Computed values

## ordered Ga0.5Al0.5N in P3m1
GGA-PBE results
Debye temperature from elastic wave velocities: 727.2 K

## InAl2As3 in I-4m2
GGA-PBEsol results
Debye temperature from elastic wave velocities: 317.5 K

## In2GaAs3 in Imm2
PET-MAD-S 1.6 (machine-learned potential) results
Debye temperature from elastic wave velocities: 259.6 K

## hcp Al
GGA-PBEsol results
Debye temperature from elastic wave velocities: 367.4 K
experimental value: Al (cubic, Fm-3m): Debye temperature 420 K

## ordered In0.5Al0.5N in P3m1
GGA-PBE results
Debye temperature from elastic wave velocities: 516.5 K

## TaVC2 in P4/mmm
GGA-PBEsol results
Debye temperature from elastic wave velocities: 705.3 K

## lonsdaleite (C) in P63/mmc
r²SCAN results
Debye temperature from elastic wave velocities: 2285 K
experimental value: C (diamond, Fd-3m): Debye temperature 1860 K

## fcc Ni
GGA-PBEsol results
Debye temperature from elastic wave velocities: 517.5 K
experimental value: Debye temperature 472 K (single crystal, from elastic constants, from low-temperature single-crystal elastic constants)

## cadmoselite (CdSe)
DFT-LDA results
Debye temperature from elastic wave velocities: 185.7 K
experimental value: Debye temperature 181 K

## cinnabar-type CdTe, at the lattice parameters of HgTe
GGA-PBEsol results
remark: doubtful
Debye temperature from elastic wave velocities: 173.3 K
experimental value: unstrained CdTe (zincblende, F-43m): Debye temperature 160 K (calorimetric, low-temperature limit)

## Ga4PAs2Sb in Cm
GFN1-xTB (tight binding) results
Debye temperature from elastic wave velocities: 278.5 K

## YScAl2N4 in R-3m
GGA-PBEsol results
Debye temperature from elastic wave velocities: 778.6 K

## GaNbO4 in I-4m2
GGA-PBEsol results
Debye temperature from elastic wave velocities: 445.8 K

## RbNiF3 in Pm-3m
CHGNet 0.3.0 (machine-learned potential) results
Debye temperature from elastic wave velocities: 317.2 K
experimental value: RbNiF3 (P63/mmc): Debye temperature 325 K (single crystal, calorimetric, low temperature, lattice part after subtracting calculated spin-wave specific heat, ac calorimetry)

## ZnSiO3 in C2/m
GGA-PBE results
Debye temperature from elastic wave velocities: 553.7 K

## LuVAg in Fmm2
MACE-MPA-0 (machine-learned potential) results
remark: doubtful: it relaxed to a cell whose proportions differ from the given one's by over 8%
Debye temperature from elastic wave velocities: 231.4 K

## InGaAl2O6 in R3
GGA-PBE results
Debye temperature from elastic wave velocities: 626.1 K

## SnAl2HfO6 in P4/mmm
GGA-PBE results
Debye temperature from elastic wave velocities: 613.9 K

## cubic SrZrO3
rigid-ion Morse (force field) results
Debye temperature from elastic wave velocities: 597.7 K

## beta-Co
GGA-PBE results
Debye temperature from elastic wave velocities: 500.7 K
experimental value: Debye temperature 410 K (cubic)

## In4PAs2Sb in Cm
PET-MAD-S 1.6+D3(BJ) (machine-learned potential) results
Debye temperature from elastic wave velocities: 228.2 K

## ordered W0.25Mo0.75N in C2/m
GGA-PBE results
Debye temperature from elastic wave velocities: 697.8 K

## MoSi2-type Zr2Pd in I4/mmm
r²SCAN+rVV10 results
Debye temperature from elastic wave velocities: 315.2 K

## TaIrCoAl in P4mm
GGA-PBEsol results
Debye temperature from elastic wave velocities: 398.6 K